DFT results

We ran r2SCAN meta-GGA on ordered PbS0.5Se0.5 (R-3m) (+1.5% biaxial strain in the (0001) plane, other dimensions held) and found that its lowest optical phonon at the zone centre (negative if imaginary) is -31.63 cm⁻¹.
Experimentally, BN (F-43m) has a volume of 5.91 Å³/atom (diffraction). We ran DFT-LDA on w-BN (P63mc) and found that its volume is 5.8 Å³ per atom.
When Hf3Zr2C2N3 (Cm) (-3% biaxial strain in the (100) plane) is calculated with DFT (PBE), the density of states within about 0.2 eV of the Fermi level is 0.234 states/eV per atom, the energy relative to the unstrained cell is 39.54 meV/atom and the mean in-plane stress, positive in tension is -17.72 GPa.
When MoTiS4 (P-3m1) (+3% biaxial strain in the (0001) plane) is calculated with PBE+D3(BJ), the strain normal to the (0001) plane is -1.252 %.
When Tl2CdSnTe4 (I-42m) (+1.5% uniaxial strain along [110], other dimensions held) is calculated with DFT (PBE) (remark: doubtful), the electron effective mass is 0.19 electron masses.
We ran r2SCAN meta-GGA on MgZnO2 (Pmc21) (+3% uniaxial strain along [100]) and found that its volume is 11.9 Å³ per atom.
When Ir2Co5Ni (C2/m) (+1.6% uniaxial strain along [100]) is calculated with DFT (PBE), the density of states within about 0.2 eV of the Fermi level is 1.216 states/eV per atom, the spin polarisation near the Fermi level is -38.88 % and the largest spin moment on one atom is 1.800 μB.
When Au2Ag (P63/mmc) is calculated with PBE+D4, the density of states within about 0.2 eV of the Fermi level is 0.255 states/eV per atom.